Computed values

[PBE] CrMnSe2 (#164) (remark: not the ground state): volume = 18.5 Å^3/atom
[SevenNet-0 (machine-learned potential)] Nb2VSnO8 (#44): volume = 12.2 Å^3/atom
[PBEsol] ordered Ta0.5Nb0.5P (#7): volume = 15.5 Å^3/atom
[SCAN] SrCd (#221): volume = 32.3 Å^3/atom; vs expt.: volume 32.07 Å³/atom (diffraction)
[MACE-MPA-0 (machine-learned potential)] TiTaAl6 (#12): volume = 15.4 Å^3/atom
[LDA] ordered MgSe0.25S0.25Te0.5 (#6): volume = 27.5 Å^3/atom
[PET-OMat-S (machine-learned potential)] VCoSi (F-43m): volume = 13.3 Å^3/atom; vs expt.: VCoSi (Pnma): volume 12.23 Å³/atom (293 K, diffraction)
[PBE] HfZrN2 (P4/mmm): volume = 11.9 Å^3/atom
[PBE] ordered GaSb0.75P0.25 (#215): volume = 27.6 Å^3/atom
[PBEsol] MgPtZn (#74): volume = 15.9 Å^3/atom
[PBE] Ti2CN (#123): volume = 9.9 Å^3/atom
[PET-MAD-S 1.6 (machine-learned potential)] Si5C7 (P1): volume = 9.3 Å^3/atom
[EAM (force field)] TiW2 (#164): volume = 16.6 Å^3/atom
[LDA] tetragonal SrTiO3 (I4/mcm): volume = 11.5 Å^3/atom; vs expt.: volume 11.84 Å³/atom (diffraction)
[AM05] AgNaTiO3 (C2/c): volume = 13.4 Å^3/atom
[PBEsol] wurtzite AlN (P63mc): volume = 10.5 Å^3/atom; vs expt.: volume 10.43 Å³/atom (diffraction)
[PBE] RhCo (P-6m2): volume = 12.8 Å^3/atom
[PBE] chalcopyrite AgAlS2: volume = 21.6 Å^3/atom; vs expt.: volume 20.80 Å³/atom (diffraction)
[PBE] HfTiO4 (Pc): volume = 11.1 Å^3/atom
[PET-OMat-S (machine-learned potential)] Ir3TeSe5 (#8): volume = 20.9 Å^3/atom
[vdW-DF-cx] TlGaTe2 (I4/mcm): volume = 30.2 Å^3/atom; vs expt.: volume 30.48 Å³/atom (diffraction)
[PBEsol] ZrTiO4 (Pc): volume = 10.8 Å^3/atom
[PBEsol] TiSiO4 (C2): volume = 20.6 Å^3/atom
[r²SCAN] TiTaSi4 (#22): volume = 14.2 Å^3/atom